First-principles data

GW (G0W0 from PBE) predicts that ordered WSe0.5Te1.5 (P3m1) (remark: doubtful) has a computed Eg (direct) of 1.302 eV.
GFN1-xTB (tight binding) gives WMoSe4 (P-6m2) (+2% biaxial strain in the (0001) plane) a computed Eg (direct) of 1.103 eV. In the lab, unstrained WMoSe4 (alloy, P63/mmc) shows a smallest direct gap of 1.56 eV (optical absorption at room temperature).
DFT (LDA) gives ordered MoS0.25Se1.75 (Cm) a computed Eg (direct) of 1.101 eV.
GW (G0W0 from PBE) gives ZnSiN2 (P3m1) ((0001) plane strained biaxially by +2.4%) a computed Eg (direct) of 1.402 eV.